Computed values

Formula; Space group; Method; Calculated band gap [eV]; observed
Cd3BeSe4; P-43m; DD-RSH-CAM with spin-orbit coupling; 2.46; -
Cu₂CdSiSe₄; P4̄2m; DD-RSH-CAM with spin-orbit coupling; 1.51; -
Cu2ZrTe2Se; C2/m; HSE06; 0.81; -
GeSi7; R-3m; G0W0 with spin-orbit coupling; 1.23; -
CdInCrS₄; Imma; HSE06; 2.40; -
Ca₂InSbN₄; Pmn2₁; G0W0 with spin-orbit coupling; 2.04; -
Mg2Pd3Sb; P-3m1; r²SCAN; 0.00; -
Li2Cu3; I4/mmm; r²SCAN; 0.00; -
Co₇Ir; Fm3̄m; r²SCAN; 0.00; -
LiInSe2; Pna21; r2SCANh; 2.74; band gap = 2.86 eV
Cs₂MnTe₂; Ibam; HSE06; 3.04; -
Mg₂GeO₄; Imma; HSE06; 4.90; Mg2GeO4 (spinel, Fd-3m): optical gap = 5.1 eV (film, spectroscopic ellipsometry)
BaNb₆O₁₆; Amm2; r2SCANh; 2.92; -
Ba₃TaP₃O; Pnma; HSE06; 1.75; -
ZrGe₂O₆; P3̄1m; DD-r2SCANH with spin-orbit coupling; 6.38; -
Zn₂Te₃O₈; C2/c; HSE06; 4.75; band gap = 3.75 eV (single crystal, optical absorption)
BiGaTeO₆; P312; HSE06; 3.58; band gap = 3.49 eV (298 K, UV-vis diffuse reflectance)
Ba₃ZnO₄; R3̄c; HSE06; 3.46; -
Sc4TeS5; C2/m; r²SCAN; 0.09; -
Ga₈O₅(BO₄)(BO₃)₃; Cm; r2SCANh; 4.59; Ga8O5(BO4)(BO3)3 (C2/m): band gap = 4.46 eV (powder, hydrothermal synthesis)
Pd₂SbTe; P6̄m2; r2SCAN+rVV10; 0.00; -
YCo₉Si₄; I4/mcm; r²SCAN; 0.00; band gap = 0 eV (a metal, no gap)
LuYO2(O2); Cm; DD-r2SCANH with spin-orbit coupling; 6.98; -
BaAg2SnSe4; Ama2; HSE06; 1.55; BaAg2SnSe4 (orthorhombic, I222): band gap = 1.42 eV